Calculated properties

SOGGA11 gives U2NiZnSn2 (P-6m2) a magnetic moment per atom of 0.00 Bohr magnetons per atom.

r2SCAN gives LaIrSbO6 (P-31c) a magnetic moment per atom of 0.11 Bohr magnetons per atom.

r2SCAN predicts that CaMoO4 (I41/a) (at 16 GPa) has a volume of 11.4 Å^3/atom. Experiment gives CaMoO4 (I41/a) at ambient pressure a volume of 12.99 Å³/atom (298 K, diffraction).

revTPSS predicts that Si7Ge2Sn5 (R3m) (remark: doubtful: it includes the strain energy of another functional's geometry) has an enthalpy of formation of 0.14 eV atom⁻¹.

PBEsol predicts that Rb2FeF5 (P4/mmm) (+3% uniaxial strain along [001]) has a magnetic moment per atom of 0.00 Bohr magnetons per atom.

r2SCAN gives HfTi2Cu4Si4 (Imm2) a mean density of states in a window of roughly ±0.4 eV centred on E_F of 0.485 states/eV per atom.

PBEsol gives NaCuSe (Cmme) (+2% biaxial strain in the (001) plane) a strong optical absorption onset E_onset at 10 μm⁻¹ of 2.770 eV, a power reflection coefficient at 589 nm of 22.24 %, a refractive index at a wavelength of 589 nm of 2.785, an absorption index k at 589 nm of 0.007, a refractive index at a wavelength of 193 nm of 1.426 and an absorption index k at 193 nm of 1.422.

evGW0@r2SCAN predicts that NaLiSc2S4 (P3m1) (at 4 GPa) has a calculated band gap of 3.26 eV.

r2SCANh gives InGaB2As4 (Cm) a calculated E_g (direct) of 0.926 eV and a median ħω of optical transitions of 4.840 eV.

rVV10 predicts that SiSTe (P2/m) (remark: without LO-TO splitting) has a top zone-centre optical mode of 417 1/cm.

PET-MAD-S 1.6 (machine-learned potential) gives MgZnSe2 (P-6m2) an elastic modulus C44 of 28.14 GPa, a Poisson's ratio (Hill) of 0.338, a longitudinal wave speed c_L in a polycrystal of 4.343 km/s, a transverse sound velocity v_t of the polycrystalline aggregate of 2.150 km/s and a Debye temperature derived from elastic moduli of 251.2 K.

r2SCAN predicts that InGa4As3Sb2 (Imm2) (remark: doubtful: the gap is so narrow that the bands may be crossed or inverted) has a calculated E_g (direct) of 0.075 eV.